First-principles data

With DFT-r2SCAN, we obtain for perovskite LaTiO3 in #62 a rigidity modulus of 73 GPa and a Young's modulus of 191 GPa.

With DFT-HSE06, we obtain for Ba3MnTa2O9 in P-3m1 a theoretical electronic band gap of 3.46 eV.

With isotropic Eliashberg theory in r2SCAN, we obtain for La3N2S in P-3m1 a r2SCAN superconducting transition temperature from isotropic Eliashberg theory including any spin-orbit correction of 0.0 K.

With DFT-r2SCAN, we obtain for the (001) surface plane of Ca2Fe2N3 in #12 a surface energy per unit area of 1.06 J/m^2.

With Boltzmann equation in PET-OMat, on a structure that the potential relaxed and DFT didn't, we obtain for Ag2FeSnSe4 in I-42m (temperature: 300) (remark: without scattering by spins) an average κL at room temperature (MLIP, BTE) of 1.36 W m⁻¹ K⁻¹, a MLIP-BTE lattice thermal conductivity κL in the best-conducting direction at room temperature of 1.46 W m⁻¹ K⁻¹, a min. principal κL (300 K, BTE, MLIP) of 1.15 W m⁻¹ K⁻¹, a κL,max/κL,min at room temperature (MLIP, BTE) of 1.27, a direction-averaged LTC in the isotopically pure limit at room temperature (MLP-based phonon BTE) of 1.36 W m⁻¹ K⁻¹ and an aa component of the lattice thermal conductivity tensor at room temperature (phonon Boltzmann equation, ML interatomic potential) of 1.46 W m⁻¹ K⁻¹.

With DFT-r2SCAN, we obtain for ScCu3Ga2 in #194 a total magnetic moment per atom of 0.00 Bohr magnetons per atom.

Calculations on Ti5Ge2Sb2 in #64 with DFT-r2SCAN yield a width of the photon-energy interval showing hyperbolic behaviour of 0.00 eV, a CIELAB chroma of 2, a lightness L* of 71, a CIE a* of 0.00, a colour coordinate b* of -2 and a smallest principal value of ħω_p of 1.59 eV.

With DFT-r2SCAN, we obtain for BaPd2In3 in #63 a mass density of 7.96 g/cm3, a decomposition energy ΔEd (compound minus competing phases) of 9 meV atom⁻¹, a cohesion energy of 3.55 eV atom⁻¹ and a DOS at EF of 0.50 per eV per atom.

Calculations on ZnV3O7 in #62 with r2SCAN+U yield a total magnetic moment per atom of 0.27 Bohr magnetons per atom.

Calculations on Cu2Al2Te3S in #5 with DFT-HSE06 yield a theoretical smallest direct gap of 2.05 eV.

With AMSET without the carriers' screening of phonons (r2SCAN's bands fitted to HSE06's, with spin-orbit coupling), we obtain for HgBeS2 in #122 a polar optical phonon (POP) fraction of intrinsic electron scattering at 600 K of 98 %, an n-type power factor anisotropy at 600 K (AMSET, best-axis peak over worst-axis value at the same doping) of 1.5, an AMSET-calculated best-axis power factor (PF) at 600 K, maximized over electron concentration of 2.9 μW/(cm K²), an electrical conductivity at an electron concentration of 10¹⁹ cm⁻³ and 600 K (AMSET) of 45 S/cm and an AMSET carrier mobility at an n-type doping level of 10¹⁹ cm⁻³ and T = 600 K of 28 cm² V⁻¹ s⁻¹.

With r2SCAN+rVV10, we obtain for the (110) surface plane of antifluorite K2Te a surface energy per unit area of 0.27 J/m^2.

With DFT-r2SCAN, we obtain for AcPt2In4 in #62 a mass density of 11.14 g/cm3, a decomposition energy ΔEd (compound minus competing phases) of 9 meV atom⁻¹, a cohesion energy of 4.25 eV atom⁻¹ and a DOS at EF of 0.36 per eV per atom.

Calculations on weberite-type Y3TaO7 in #20 with DFT-r2SCAN yield a r2SCAN electronic dielectric constant of 4.19.

With DFT-r2SCAN, we obtain for the (10-17) surface plane of Fe7Co in #166 a surface energy per unit area of 2.66 J/m^2.

In experiments on Cu2ZnGeS4 (Pmn21), the smallest direct gap is 2.38 eV (300 K, electrolyte electroreflectance) and the band gap is 2.0 eV (orthorhombic). With DFT-HSE06, we obtain for wurtzstannite Cu2ZnGeS4 a theoretical smallest direct gap of 1.80 eV and a theoretical band-gap energy (incl. SOC) of 1.80 eV.

With r2SCANh, we obtain for InAl2P3 in Imm2 a theoretical electronic band gap of 2.31 eV.

As measured, ScPt (Pm-3m) has a volume of 17.45 Å³/atom (diffraction). With DFT-r2SCAN, we obtain for CsCl-type ScPt a V/N of 17.7 Å3/atom.

With PBEsol, with HSE06's band energies, we obtain for corundum-type In2O3 in #167 a momentum relaxation time τm for holes of 7 fs, a c-axis hole mobility (tetragonal, trigonal or hexagonal crystal) of 5 cm² V⁻¹ s⁻¹, a full-matrix-element hole mobility along the axis where it is largest of 5 cm² V⁻¹ s⁻¹, an absolute value of the Seebeck coefficient S at p = 10¹⁸ cm⁻³ (p-type, same model) of 770 μV K⁻¹, a valence-band DOS mass m*_DOS based on HSE06 band energies of 16.80 m₀ and an electron mobility perpendicular to the c axis in a tetragonal, trigonal or hexagonal crystal of 510 cm² V⁻¹ s⁻¹.

With DFT-r2SCAN, we obtain for chalcopyrite-type ZnSnSb2 a ΔEf of -0.11 eV atom⁻¹.

Calculations on WCo3 in #187 with DFT-r2SCAN yield a largest local moment of 1.98 μ_B, a saturation magnetisation μ_0M_s of 0.00 T, an absolute spin polarisation at the Fermi level of 0.00 % and an energy of the lowest non-ferromagnetic order relative to the ferromagnetic state of -5 meV per magnetic atom.

With r2SCAN+rVV10, we obtain for Cu2CdSiSe4 in #7 a theoretical electronic band gap of 0.89 eV.

Calculations on Sc3Ir3Ge2B in #189 with DFT-PBEsol yield a smallest principal value of the phonon-limited resistivity tensor at room temperature of 8.83 μΩ·cm, a ρ_max/ρ_min over crystal directions of 18.10, a phonon-limited electrical resistivity at 77 K from the Ziman formula of 3.99 μΩ·cm, a phonon-limited temperature coefficient of resistivity α (300 K) of 0.367 % per K, an electron mean free time in the Drude model at room temperature of 9.1 fs and a DFT-PBEsol intraband plasma frequency of 4.74 eV.

Calculations on In3Se4 in #166 with DFT-r2SCAN yield a current spin polarisation (positive for majority spin) of 0.00 %, a smallest principal value of the plasma frequency tensor of 1.03 eV, a free-carrier plasma frequency along the direction where it is highest of 3.97 eV, a resistivity–mean free path product of 39.8 10⁻¹⁶ Ω m², a ρλ figure of merit along the optimum axis of 27.5 10⁻¹⁶ Ω m² and a (ρλ)_max (worst axis) of 361.9 10⁻¹⁶ Ω m².